First-principles data

Task: estimate the DFT (r2SCAN) result for the manganese sulfide MnS in R-3m.
Answer: maximum site-projected spin moment 4.267 Bohr magnetons
Experimentally, MnS (α, Fm-3m) has an ordered moment of 5 μB (for Mn, low temperature, neutron diffraction).

Q: What does DFT (PBE) give for Nb2Si4C3Ge3 in P3m1?
A: The electronic density of states near the Fermi level (within about 0.4 eV) is 0.306 states/eV per atom.

Q: What does SevenNet-l3i5 (machine-learned potential) give for YSi2TaO8 in I-4m2?
A: The modulus of rigidity (Hill average) is 89.62 GPa, the aggregate Young's modulus Y (VRH) is 234.9 GPa, the C11 is 378.9 GPa, the C12 is 69.06 GPa, the C13 is 133.2 GPa and the C33 is 453.9 GPa.

Q: What does DFT-LDA give for GeS in P6_3/mmc?
A: The volume is 18.9 Å³/atom.
In the lab, GeS (Pnma) shows a volume of 20.54 Å³/atom (diffraction).